## FeVO4 (iron vanadate) (space group Cmcm, #63)
r²SCAN+U results
max. atomic moment: 3.99 μ_B
saturation magnetization: 0.00 T
energy by which FM order is favored over the best competing order: -23 meV per magnetic atom
experimental value: FeVO4 (P-1): ordered moment = 4.51 μB (for Fe, the largest of three sites, along the ellipse's major axis, at 2 K, by neutron diffraction)

## BaY2NiO5 (space group Immm, #71)
r2SCAN results
max. atomic moment: 1.54 μ_B
saturation magnetization: 0.00 T
energy by which FM order is favored over the best competing order: -87 meV per magnetic atom

## CaNi4Cu2 (space group P42/mnm)
r2SCAN results
max. atomic moment: 0.46 μ_B
saturation magnetization: 0.20 T
magnitude of the spin polarisation P at the Fermi energy: 65 %
energy by which FM order is favored over the best competing order: 7.8 meV per magnetic atom

## CuNiF4 (space group Cmmm, #65)
r2SCAN results
max. atomic moment: 1.68 μ_B
saturation magnetization: 0.00 T
energy by which FM order is favored over the best competing order: -27 meV per magnetic atom

## Sc5Sb3 (space group P4/nmm, #129)
PBEsol results
remark: the magnetic order is undecided
max. atomic moment: 0.20 μ_B
saturation magnetization: 0.03 T
magnitude of the spin polarisation P at the Fermi energy: 10 %
energy by which FM order is favored over the best competing order: 0.0 meV per magnetic atom

## PaCu4Al8 (space group I4/mmm, #139)
r2SCAN results
max. atomic moment: 0.84 μ_B
saturation magnetization: 0.00 T
magnitude of the spin polarisation P at the Fermi energy: 0.0 %
energy by which FM order is favored over the best competing order: -21 meV per magnetic atom

## CeSF (cerium fluorosulfide) (space group P4/nmm, #129)
r2SCAN results
remark: the magnetic order is undecided
max. atomic moment: 0.96 μ_B
saturation magnetization: 0.21 T
energy by which FM order is favored over the best competing order: 0.0 meV per magnetic atom

## SrLaNi2N2 (space group P-4m2, #115)
r2SCAN results
max. atomic moment: 0.45 μ_B
saturation magnetization: 0.12 T
magnitude of the spin polarisation P at the Fermi energy: 81 %
energy by which FM order is favored over the best competing order: 3 meV per magnetic atom

## Y2Ni2I (space group P-6m2)
r²SCAN+rVV10 results
remark: the magnetic order is undecided
max. atomic moment: 0.38 μ_B
saturation magnetization: 0.06 T
magnitude of the spin polarisation P at the Fermi energy: 44 %
energy by which FM order is favored over the best competing order: 0.0 meV per magnetic atom

## UMg2Pt2 (space group I4/mmm, #139)
r2SCAN results
remark: the magnetic order is undecided
max. atomic moment: 2.24 μ_B
saturation magnetization: 0.32 T
magnitude of the spin polarisation P at the Fermi energy: 27 %
energy by which FM order is favored over the best competing order: 3 meV per magnetic atom

## ZrV2Ru5Ge2 (space group R-3m, #166)
r2SCAN results
max. atomic moment: 0.89 μ_B
saturation magnetization: 0.00 T
magnitude of the spin polarisation P at the Fermi energy: 0.0 %
energy by which FM order is favored over the best competing order: -22 meV per magnetic atom

## WO(PO4) (space group P4/n)
r2SCAN results
max. atomic moment: 0.33 μ_B
saturation magnetization: 0.00 T
energy by which FM order is favored over the best competing order: -1 meV per magnetic atom

## LuMg3 (space group P4/nmm, #129)
r2SCAN results
remark: the magnetic order is undecided
max. atomic moment: 0.16 μ_B
saturation magnetization: 0.03 T
magnitude of the spin polarisation P at the Fermi energy: 14 %
energy by which FM order is favored over the best competing order: 10 meV per magnetic atom

## Cs4Bi5Te10 (space group R-3m, #166)
r2SCAN results
remark: the magnetic order is undecided
max. atomic moment: 0.17 μ_B
saturation magnetization: 0.01 T
magnitude of the spin polarisation P at the Fermi energy: 43 %
energy by which FM order is favored over the best competing order: 0.0 meV per magnetic atom

## Gd2ScO4Cl (space group I4mm, #107)
r2SCAN results
max. atomic moment: 6.88 μ_B
saturation magnetization: 0.00 T
energy by which FM order is favored over the best competing order: -3 meV per magnetic atom

## LuHfCu4 (space group P4/mmm)
r2SCAN results
remark: the magnetic order is undecided
max. atomic moment: 0.10 μ_B
saturation magnetization: 0.03 T
magnitude of the spin polarisation P at the Fermi energy: 20 %
energy by which FM order is favored over the best competing order: 4 meV per magnetic atom

## KY2MnO5 (space group Immm)
r²SCAN+U results
max. atomic moment: 3.19 μ_B
saturation magnetization: 0.00 T
energy by which FM order is favored over the best competing order: -67 meV per magnetic atom

## LaAlI (space group R-3m, #166)
r2SCAN results
remark: the magnetic order is undecided
max. atomic moment: 0.06 μ_B
saturation magnetization: 0.02 T
magnitude of the spin polarisation P at the Fermi energy: 18 %
energy by which FM order is favored over the best competing order: 1 meV per magnetic atom

## KNdCuO3 (space group C2/m)
r2SCAN results
remark: 4f moments left out
max. atomic moment: 0.47 μ_B
saturation magnetization: 0.00 T
energy by which FM order is favored over the best competing order: -77 meV per magnetic atom

## CaRhF6 (space group R-3, #148)
r2SCAN results
remark: the magnetic order is undecided
max. atomic moment: 0.59 μ_B
saturation magnetization: 0.10 T
energy by which FM order is favored over the best competing order: 0.0 meV per magnetic atom

## Hf5NiSb2 (space group I4/mcm, #140)
r2SCAN results
max. atomic moment: 0.51 μ_B
saturation magnetization: 0.11 T
magnitude of the spin polarisation P at the Fermi energy: 18 %
energy by which FM order is favored over the best competing order: 21 meV per magnetic atom

## CeAlSi2 (space group P-3m1, #164)
r2SCAN results
remark: the magnetic order is undecided
max. atomic moment: 0.90 μ_B
saturation magnetization: 0.14 T
magnitude of the spin polarisation P at the Fermi energy: 26 %
energy by which FM order is favored over the best competing order: 0.0 meV per magnetic atom

## Ba3NiRh (space group P-6m2, #187)
r²SCAN+rVV10 results
max. atomic moment: 0.09 μ_B
saturation magnetization: 0.06 T
magnitude of the spin polarisation P at the Fermi energy: 23 %
energy by which FM order is favored over the best competing order: 90 meV per magnetic atom

## GdRuC (space group P-6m2, #187)
r2SCAN results
max. atomic moment: 7.21 μ_B
saturation magnetization: 1.84 T
magnitude of the spin polarisation P at the Fermi energy: 17 %
energy by which FM order is favored over the best competing order: 26 meV per magnetic atom

## GdRhSi3 (space group I4mm)
r2SCAN results
max. atomic moment: 7.05 μ_B
saturation magnetization: 0.00 T
magnitude of the spin polarisation P at the Fermi energy: 0.0 %
energy by which FM order is favored over the best competing order: -7 meV per magnetic atom

## AgPt7O16 (space group P-1, #2)
r2SCAN results
remark: the magnetic order is undecided
max. atomic moment: 0.26 μ_B
saturation magnetization: 0.04 T
magnitude of the spin polarisation P at the Fermi energy: 22 %
energy by which FM order is favored over the best competing order: -9 meV per magnetic atom

## Pd8P (space group P4/nmm, #129)
r2SCAN results
remark: the magnetic order is undecided
max. atomic moment: 0.24 μ_B
saturation magnetization: 0.05 T
magnitude of the spin polarisation P at the Fermi energy: 37 %
energy by which FM order is favored over the best competing order: 0.0 meV per magnetic atom

## FeSi2 (iron disilicide) (space group C2/m, #12)
r2SCAN results
remark: the magnetic order is undecided
max. atomic moment: 0.15 μ_B
saturation magnetization: 0.04 T
magnitude of the spin polarisation P at the Fermi energy: 54 %
energy by which FM order is favored over the best competing order: 0.0 meV per magnetic atom

## Rb3FeO4 (space group Fmm2, #42)
r²SCAN+U results
max. atomic moment: 2.32 μ_B
saturation magnetization: 0.00 T
energy by which FM order is favored over the best competing order: -4 meV per magnetic atom

## CrFeB2 (space group Amm2, #38)
r2SCAN results
max. atomic moment: 2.00 μ_B
saturation magnetization: 1.00 T
magnitude of the spin polarisation P at the Fermi energy: 21 %
energy by which FM order is favored over the best competing order: 40 meV per magnetic atom

## LiNiF4 (space group C2/m, #12)
r²SCAN+U results
max. atomic moment: 0.94 μ_B
saturation magnetization: 0.00 T
energy by which FM order is favored over the best competing order: -4 meV per magnetic atom

## La2GdAcO6 (space group P21, #4)
r2SCAN results
remark: the magnetic order is undecided
max. atomic moment: 6.84 μ_B
saturation magnetization: 0.48 T
energy by which FM order is favored over the best competing order: 0.0 meV per magnetic atom